Computed values

SrLaF4 (P4/mmm) by r²SCAN → mean atomic volume 16 Å³ per atom
Fe2LiNaF6 (Pc) by r²SCAN → mean atomic volume 12 Å³ per atom
ordered K0.5Li0.5Si (C2/c) by r²SCAN → mean atomic volume 26 Å³ per atom
ZnAuAc (P63/mmc) by GGA-PBE → mean atomic volume 26 Å³ per atom
C4N2Cl8 (P-1) by r²SCAN+D4 → mean atomic volume 21 Å³ per atom
Tm5Ag12In3 (R-3m) by GGA-PBE → mean atomic volume 21 Å³ per atom
HfFe3N4 (R3m) by r²SCAN → mean atomic volume 11 Å³ per atom
ScKCs2F6 (Fm-3m) by r²SCAN0 → mean atomic volume 19 Å³ per atom
AlGe2O6H (P-1) by r²SCAN → mean atomic volume 11 Å³ per atom
AlLuB2O6 (C2/c) by r²SCAN → mean atomic volume 8 Å³ per atom
NiRb2Sb2 (Cmcm) by r²SCAN → mean atomic volume 34 Å³ per atom
TiCrO4 (P2/c) by GGA-PBE → mean atomic volume 11 Å³ per atom
MnF3 (P21/c) by r²SCAN+U → mean atomic volume 13 Å³ per atom; vs experimental value: MnF3 (C2/c): volume = 12.55 Å³/atom (diffraction)
InGd3O6 (C2/m) by r²SCAN → mean atomic volume 14 Å³ per atom
Ru2CaGeSi (P4/nmm) by r²SCAN → mean atomic volume 17 Å³ per atom
InBaO2F (P4/mmm) by r²SCAN → mean atomic volume 15 Å³ per atom